Q: What does MACE-MPA-0 (machine-learned potential) give for WO3 (Pm-3m) (+2.4% uniaxial strain along [111])?
A: The lowest optical phonon at the zone centre (negative if imaginary) is -131.0 cm⁻¹.

Q: What does r²SCAN give for orthorhombic SiO$_2$ (C222$_1$) (+2% biaxial strain in the (001) plane, other dimensions held)?
A: The mean distance to the nearest neighbour is 1.608 Å, the shortest distance from O to its first shell of neighbours is 1.602 Å and the longest distance from O to its first shell of neighbours is 1.614 Å.

Q: What does PBEsol give for orthorhombic TiNbO$_4$ (Pmn2$_1$) (remark: doubtful)?
A: The density of states within about 0.4 eV of the Fermi level is 0.429 states/eV per atom.

Q: What does TPSS give for rhombohedral ordered Mg$_3$Sb$_{1.5}$As$_{0.5}$ (R$\bar{3}$m) (at 2 GPa)?
A: The volume is 26.7 Å³ per atom.

Task: estimate the revPBE result for orthorhombic SnInCu$_6$ (Pmm2).
Answer: density of states within about 0.2 eV of the Fermi level 0.357 states/eV per atom

Task: estimate the PBE result for a sheet of CuAlPBr (-1% biaxial strain in its plane).
Answer: mean distance to the nearest neighbour 2.355 Å, height between the outermost atoms 3.721 Å, shortest distance from Al to its first shell of neighbours 2.222 Å and longest distance from Al to its first shell of neighbours 2.222 Å

Q: What does PBE+rVV10L give for orthorhombic NiZrSi$_2$ (Pmn2$_1$) (-1.6% biaxial strain in the (001) plane)?
A: The density of states within about 0.2 eV of the Fermi level is 0.311 states/eV per atom.

Q: What does LDA give for InGaNAs (Cm)?
A: The density of states within about 0.4 eV of the Fermi level is 0.140 states/eV per atom.

As measured, Mo3C2 (complex hexagonal, P63/mmc) at ambient pressure has a band gap of 0 eV (a metal, no gap).
Task: estimate the PBE result for Mo3C2 (P63/mmc) (at 8 GPa).
Answer: calculated band gap 0.00 eV

As measured, FeNi (alloy, Fm-3m) has an ordered moment of 2.6 μB (for Fe, neutron diffuse scattering).
Task: estimate the PBEsol result for tetragonal FeNi (P4mm).
Answer: density of states within about 0.2 eV of the Fermi level 0.755 states/eV per atom, spin polarisation near the Fermi level -50.98 % and largest spin moment on one atom 2.689 μB

Task: estimate the PBEsol result for a nanosheet of VHfS$_4$ (-0.8% uniaxial strain in its plane, at right angles to a shortest lattice vector).
Answer: work function 5.75 eV

Q: What does PBEsol+U give for orthorhombic TiO$_2$ (Pnma) (remark: doubtful: it includes the strain energy of another functional's geometry)?
A: The energy relative to the C2/m structure is 69.37 meV/atom.

Task: estimate the WC result for orthorhombic YNa$_2$Te$_2$F (Cmmm) (remark: without LO-TO splitting).
Answer: top optical phonon 327 cm⁻¹

Task: estimate the PET-OMat-S (machine-learned potential) result for rhombohedral Cu$_2$AgCo$_2$ (R$\bar{3}$m) (+2.4% biaxial strain in the (0001) plane).
Answer: volume 13.1 Å³ per atom

Q: What does PET-MAD-S 1.6 (machine-learned potential) give for orthorhombic ordered Hf$_{0.25}$Ti$_{0.75}$O$_2$ (C222) (at 8 GPa)?
A: The volume is 11.5 Å³ per atom.

Q: What does WC give for GaAlO3 (R3m) (+0.8% biaxial strain in the (11-20) plane)?
A: The hole mass (harmonic mean over directions) is 0.758 m_e.